## Hf3SeS5 (space group R3, rhombohedral)
optB88-vdW results
theoretical band-gap energy: 0.97 eV
observed: Hf3SeS5 (alloy, P-3m1): band gap = 1.73 eV (300 K, optical absorption edge)

## HgAg2SiTe4 (space group I-42m, tetragonal)
DFT-LDA results
theoretical band-gap energy: 0.00 eV

## Ta2Ru2RhCo3 (space group C2/m, monoclinic)
HSE06 hybrid DFT results
theoretical band-gap energy: 0.00 eV

## TaTi3CN3 (space group P4mm, tetragonal)
PBEsol+DMFT results
theoretical band-gap energy: 0.00 eV

## AgSiAs (space group R3m, rhombohedral)
r2SCAN meta-GGA results
theoretical band-gap energy: 0.97 eV

## B20 CoSi (space group P213, cubic), -2.4% uniaxial strain along [110]
HSE06 hybrid DFT results
theoretical band-gap energy: 0.00 eV

## BaPb2F6 (space group Immm), at 5 GPa
r2SCAN0 results
theoretical band-gap energy: 6.69 eV

## Mg2EuAs2 (space group P-3m1), -0.5% biaxial strain in the (0001) plane
PBEsol+D3(BJ)+U results
theoretical band-gap energy: 0.41 eV

## PdAg7 (space group Fm-3m, cubic)
PBEsol+DMFT results
theoretical band-gap energy: 0.00 eV

## HfTi2InC (space group P4/mmm, tetragonal)
HSE06 hybrid DFT results
theoretical band-gap energy: 0.00 eV

## Re3S3SeTe2 (space group Cm)
rVV10 results
remark: doubtful: the gap is so narrow that the bands may be crossed or inverted
theoretical band-gap energy: 0.02 eV

## orthorhombic PtSi (space group Pnma, orthorhombic), +2% uniaxial strain along [001], other dimensions held
HSE06 hybrid DFT results
theoretical band-gap energy: 0.00 eV
observed: unstrained PtSi (B31, Pnma): band gap = 0 eV (a metal, no gap)

## SrHSI (space group P63mc, hexagonal), on the lattice of SrHSBr
HSE06 hybrid DFT results
theoretical band-gap energy: 4.94 eV

## CrMo3Ru2 (space group R-3m, rhombohedral), +2.4% biaxial strain in the (11-20) plane, other dimensions held
HISS results
theoretical band-gap energy: 0.00 eV

## ordered HgSi0.25Ge0.75Te (space group P3m1, trigonal), -2.25% biaxial strain in the (0001) plane, other dimensions held
DFT-LDA results
theoretical band-gap energy: 0.00 eV

## KNaTa2O6 (space group Fm-3m), -3% biaxial strain in the (001) plane
HSE06 hybrid DFT results
theoretical band-gap energy: 3.71 eV

## Sc6RuP2 (space group P-62m, hexagonal)
PBEsol+DMFT results
theoretical band-gap energy: 0.00 eV

## InGa2Te2Se (space group Cm), +3% biaxial strain in the (001) plane
HISS+SOC results
theoretical band-gap energy: 1.67 eV

## MgSnSe2 (space group P-3m1, trigonal), on the lattice of MgGeSe2
HSE06 hybrid DFT results
theoretical band-gap energy: 0.37 eV

## KBaP (space group F-43m, cubic)
DFT-LDA results
theoretical band-gap energy: 0.94 eV

## LaSc2Ga2N5 (space group R-3m, rhombohedral)
DD-r2SCANH results
theoretical band-gap energy: 1.19 eV

## Sr2GeO4 (space group Fddd, orthorhombic)
PBEsol+D3(BJ) results
theoretical band-gap energy: 3.46 eV

## Al3NP2 (space group P3m1, trigonal), -1% biaxial strain in the (0001) plane
r2SCAN meta-GGA results
theoretical band-gap energy: 0.51 eV

## ZrPdSn (space group F-43m), +1% biaxial strain in the (111) plane
PBEsol+DMFT results
theoretical band-gap energy: 0.30 eV